Computed values

We ran DFT-LDA on Sc2TiGeC [No. 123] (remark: doubtful: it includes the strain energy of another functional's geometry) and found that its E_f is -0.74 eV/atom.

We ran WC on KAlS2 [R-3m] and found that its c13 is 27.32 GPa, its c33 is 111.5 GPa, its c44 is 32.46 GPa, its ν_VRH is 0.245, its aggregate compressional wave velocity VP is 6.301 km/s and its shear sound speed (polycrystalline) is 3.662 km/s.

When BaCuAl2 [No. 166] is calculated with r2SCAN meta-GGA (remark: doubtful), the basal-plane Drude plasma energy ħω_p is 5.213 eV and the ωp ∥ c is 3.534 eV.

When CrNiO3 [No. 148] is calculated with HSE06 hybrid DFT, the net magnetization is 0.00 Bohr magnetons per atom.

We ran GGA-PBEsol on BaPdSiGe2 [No. 107] (+3% (100) biaxial strain) and found that its V/N is 21.1 Å^3/atom.

We ran GW (G0W0@HSE06) on TeSeO6 [No. 148] (+1.2% strain applied along the [0001] axis) and found that its calculated minimum direct band gap is 3.222 eV.

When Sr3Ca2ZnN3Cl3 [Cm] is calculated with r2SCAN meta-GGA, the bulk modulus K is 57 GPa.

We ran r2SCAN meta-GGA on SnGe2SiO8 [No. 71] and found that its softest optical mode frequency at q = 0 (negative if unstable) is 30.01 cm^-1.

When HfZrTi2Si4 [Pm] is calculated with PET-OMat-S (machine-learned potential), the softest optical mode frequency at q = 0 (negative if unstable) is 133.9 cm^-1.

We ran r2SCAN meta-GGA on CsLiHgTe2 [No. 67] and found that its ε(0) is 9.2.

We ran r2SCAN meta-GGA on LiIn3As2Te2 [No. 115] and found that its E_f is -0.58 eV/atom.

We ran HISS on Rb2MoCl4Br2 [No. 139] (in the unit cell of Cs2MoCl4Br2) and found that its net magnetization is 0.22 Bohr magnetons per atom.

We ran HSE12s on CdPbSnSe2Te [Imm2] (remark: doubtful) and found that its calculated band gap Eg is 0.37 eV.

When Ca4Cu4SbAs3 [No. 107] is calculated with r2SCAN+SOC, the V/N is 20.3 Å^3/atom.

We ran r2SCAN meta-GGA on trititanium tetranitride [No. 62] and found that its V/N is 10.0 Å^3/atom.

We ran GGA-PBEsol on beryllium telluride [No. 136] (+1% strain applied along the [110] axis) and found that its ε(0) is 8.2.

When CaMgHgF6 [Imm2] is calculated with r2SCAN meta-GGA (remark: doubtful), the reciprocal of the direction-averaged inverse hole effective mass is 3.917 m_e.

Measurements on unstrained Cu2CdSiS4 (Pmn21) find a volume of 19.24 Å³/atom (diffraction). We ran GGA-PBEsol on Cu2CdSiS4 [No. 31] (-0.75% strain applied along the [010] axis) and found that its V/N is 18.6 Å^3/atom.

When MnRu2Bi [No. 225] is calculated with HISS (remark: without LO-TO splitting), the highest phonon wavenumber at q = 0 (without LO–TO splitting) is 227 cm^-1.

When Y4AsP2Se [No. 10] is calculated with MACE-MPA-0 (machine-learned potential), the V/N is 23.6 Å^3/atom.

When TiRuNiZn [No. 47] (in the unit cell of ScRuNiZn) is calculated with optPBE-vdW, the average Fermi velocity is 3.229 10⁵ m/s and the largest local magnetic moment (spin contribution) is 0.000 Bohr magnetons.

When Na4HCl2Br [No. 10] is calculated with vdW-DF3-opt2 (remark: doubtful: it includes the strain energy of another functional's geometry), the E_f is -1.46 eV/atom.

When CaLiSb [No. 139] is calculated with OFR2, the calculated band gap Eg is 0.00 eV.

When Cd3HgSe2STe [No. 8] is calculated with DFT-LDA, the E_f is -0.40 eV/atom.